- WPtS$_{2}$Se$_{2}$ (C2/m, No. 12): rVV10 atomic volume 21 Å³/atom
- Mg$_{2}$ZnO$_{3}$ (I4/mmm, No. 139), uniaxially strained by -1.6% along [100]: rigid-ion Morse (force field) atomic volume 9 Å³/atom
- tetragonal molybdenum disilicide: DFT-LDA atomic volume 13 Å³/atom [experimental value: volume = 13.42 Å³/atom (diffraction)]
- VGe2Sb (R3m), +1.6% biaxial strain in the (0001) plane: GGA-PBEsol atomic volume 20 Å³/atom
- CdZn$_{5}$STe$_{5}$ (P3m1, No. 156): r²SCAN atomic volume 28 Å³/atom
- RbSb2 (C2/m): r²SCAN atomic volume 42 Å³/atom
- Ga$_{2}$AlP$_{3}$ (Imm2, No. 44): GGA-PBE atomic volume 21 Å³/atom
- Hf$_{2}$TiN$_{3}$ (P2/m, No. 10): PET-OMat-S (machine-learned potential) atomic volume 11 Å³/atom
- Cu$_{2}$GaAlO$_{4}$ (P-3m1, No. 164): vdW-DF-cx atomic volume 11 Å³/atom
- RuCo2NiSi8 (Cm), at 12 GPa: GFN1-xTB (tight binding) atomic volume 14 Å³/atom
- α-mercury(II) iodide, under biaxial strain of -1.2% in the (001) plane: PET-OMAD-S+D3(BJ) (machine-learned potential) atomic volume 36 Å³/atom [experimental value: unstrained HgI2 (P42/nmc): volume = 39.46 Å³/atom (diffraction)]
- InCuO (Cmme, No. 67): GGA-PBEsol (remark: doubtful) atomic volume 17 Å³/atom
- TlCoAlF$_{6}$ (P321, No. 150): PBE+U atomic volume 14 Å³/atom
- Sr2ZnN2 (I4/mmm), -2% biaxial strain in the (100) plane: GGA-PBEsol atomic volume 18 Å³/atom [experimental value: unstrained Sr2ZnN2 (I4/mmm): volume = 19.24 Å³/atom (diffraction)]
- ScIn$_{2}$P$_{2}$Sb (P-6m2, No. 187): PBE+D3(BJ) atomic volume 29 Å³/atom
- ScBN2 (C2/m), +2.4% biaxial strain in the (001) plane: GGA-PBE atomic volume 10 Å³/atom